{"formula": "trigonal SiGe5C2", "sg": "No. 156", "xc": "LDA", "volume [Å³/atom]": 17.7}
{"formula": "monoclinic SiGe", "sg": "No. 8", "xc": "Tersoff (force field)", "volume [Å³/atom]": 21.3}
{"formula": "monoclinic BAlN2", "sg": "No. 5", "xc": "PBEsol", "mean distance from the B site to its 3 nearest neighbours [Å]": 1.488}
{"formula": "orthorhombic Ti3HfSi4", "sg": "No. 47", "xc": "r2SCAN+D3(BJ)", "formation energy [eV/atom]": -0.54}
{"formula": "monoclinic Ni3Co5Fe8", "sg": "No. 10", "case": "ε_biax = +0.8% in the (001) plane", "xc": "PBE", "volume [Å³/atom]": 11.6}
{"formula": "trigonal GaInSb2", "sg": "No. 156", "xc": "PBEsol", "volume [Å³/atom]": 31.6}
{"formula": "trigonal AlGaN2", "sg": "No. 156", "case": "at a pressure of 12 GPa", "xc": "HSE06@PBE", "theoretical smallest direct gap [eV]": 4.701}
{"formula": "orthorhombic Pt2Ni4Si3", "sg": "No. 38", "case": "+1% axial strain along [010] at fixed cross-section", "xc": "PBE", "density of states within about 0.2 eV of the Fermi level [states/eV per atom]": 0.249, "energy relative to the unstrained cell [meV/atom]": 1.046, "uniaxial stress, positive in tension [GPa]": 2.786}
{"formula": "hexagonal VMn3RbO9", "sg": "No. 188", "xc": "PBE+U", "volume [Å³/atom]": 16.3}
{"formula": "cubic Pd3LaB", "sg": "No. 221", "xc": "r2SCAN", "volume [Å³/atom]": 16.9, "lab value": "volume 15.13 Å³/atom (diffraction)"}
{"formula": "YAu2", "sg": "I4/mmm", "case": "on the lattice of ScAu2", "xc": "r2SCAN", "remark": "without LO-TO splitting", "highest zone-center phonon [cm-1]": 213}
{"formula": "rock salt SrSe", "xc": "LDA", "hole mass (harmonic mean over directions) [m_e]": 0.402}
{"formula": "monoclinic PtVHf2Si4", "sg": "No. 6", "case": "+2% axial strain along [100] at fixed cross-section", "xc": "SCAN", "density of states within about 0.2 eV of the Fermi level [states/eV per atom]": 0.496}
{"formula": "NbWMo2Se8", "sg": "P3m1", "case": "-1% biaxial strain in the (0001) plane", "xc": "PBE+D3(BJ)", "lattice constant a [Å]": 3.281, "lattice constant c [Å]": 25.43, "density [g/cm³]": 7.708, "mean distance to the nearest neighbour [Å]": 2.540, "shortest distance from W to its first shell of neighbours [Å]": 2.536, "longest distance from W to its first shell of neighbours [Å]": 2.536}
{"formula": "rhombohedral Sn2Ag3Cu3", "sg": "No. 160", "xc": "MACE-MPA-0 (machine-learned potential)", "lowest optical phonon at the zone centre (negative if imaginary) [cm⁻¹]": 12.42}
{"formula": "rock salt SnTe", "xc": "r2SCAN", "bulk modulus [GPa]": 44, "lab value": "bulk modulus 37.8 GPa (isotropic average of measured elastic constants)"}
{"formula": "monoclinic Zn2Cd2MgO5", "sg": "No. 12", "xc": "PBE", "volume [Å³/atom]": 11.6}
{"formula": "rhombohedral ZrNb4N5", "sg": "No. 166", "xc": "r2SCAN", "density of states within about 0.2 eV of the Fermi level [states/eV per atom]": 0.450}
{"formula": "InAlS3", "sg": "Cm", "xc": "revPBE+D3(BJ)", "remark": "doubtful: it includes the strain energy of another functional's geometry", "formation energy [eV/atom]": -0.92}
{"formula": "RuRh", "sg": "C2", "case": "+1% biaxial strain in the (010) plane", "xc": "PET-OMAD-S (machine-learned potential)", "energy relative to the unstrained cell [meV/atom]": 5.019, "mean in-plane stress, positive in tension [GPa]": 5.907}
{"formula": "SnMo3Te8", "case": "2D sheet", "xc": "r2SCAN+rVV10", "remark": "doubtful", "work function [eV]": 4.74}
{"formula": "WMoO2S2", "sg": "P-6m2", "case": "+1% biaxial strain in the (0001) plane", "xc": "PBE", "density of states within about 0.2 eV of the Fermi level [states/eV per atom]": 0.126}
{"formula": "rock-salt NaBr", "sg": "Fm-3m", "xc": "r2SCAN+D3(BJ)", "remark": "without LO-TO splitting", "highest zone-center phonon [cm-1]": 152, "lab value": "NaBr (Fm-3m): highest zone-centre phonon 135 cm⁻¹ (film, far-infrared transmission)"}
{"formula": "cubic MgBaGe", "sg": "No. 216", "xc": "r2SCAN", "hole mass (harmonic mean over directions) [m_e]": 0.618, "elastic constant C11 [GPa]": 72.98, "elastic constant C12 [GPa]": 12.00, "elastic constant C44 [GPa]": -2.74}